Computed values

DFT (r2SCAN) gives ZrNbSi2O7 [C2] (same cell size and shape as ZrVSi2O7) a mean nearest-neighbour distance of 1.689 angstrom and an average distance from the Nb site to its 6 nearest neighbors of 2.135 angstrom.

DFT (r2SCAN) predicts that Ti4GePN2 [P-6m2] has a calculated density of 5.377 g/cm^3, a mean nearest-neighbour distance of 2.230 angstrom, a lattice parameter along the a axis of 3.095 angstrom, a unit-cell edge length c of 12.03 angstrom and an average distance from the Ti site to its 3 nearest neighbors of 2.113 angstrom.

vdW-DF3-opt1 gives MoP4 [C2/m] a D(E) averaged from about 0.2 eV below to about 0.2 eV above EF of 0.344 states/eV per atom.

DFT (LDA) gives CrAlS3 [Cmc2_1] a net magnetization of 0.6 μB/atom.

mBEEF gives Pb2FeNbO6 [P4/mmm] a computed band-gap energy of 0.0 eV. When PbFe0.5Nb0.5O3 (perovskite, Cm) is measured, the band gap is 2.67 eV (ceramic).

optPBE-vdW predicts that CaTlInBr3Cl [Cm] has a formation energy from the elements of -1.6 eV per atom.

hybrid DFT (HSE06) gives Co2FeAl [Fm-3m] (-0.75% uniaxial strain along [111]) a computed band-gap energy of 0.0 eV.

hybrid DFT (HSE06) predicts that InBi [F-43m] has a volume per atom of 38 Å^3/atom. In experiments on InBi (P4/nmm), the volume is 29.88 Å³/atom (diffraction).

DFT (LDA) predicts that Ta4P4TeSe3 [C2] has a D(E) averaged from about 0.4 eV below to about 0.4 eV above EF of 0.439 states/eV per atom.

SOGGA predicts that SrAc2S2H4 [I4/mmm] has a volume per atom of 18 Å^3/atom.

DFT (r2SCAN) predicts that ZrMoNi2Ge4 [P4mm] has a calculated density of 8.174 g/cm^3, a mean nearest-neighbour distance of 2.514 angstrom, a lattice parameter along the a axis of 3.681 angstrom, a unit-cell edge length c of 8.925 angstrom and an average distance from the Mo site to its 12 nearest neighbors of 2.796 angstrom.

PET-OMat-S+D3(BJ) (machine-learned potential) predicts that FeRuGa6 [Pmn2_1] has a compression modulus of 111 GPa.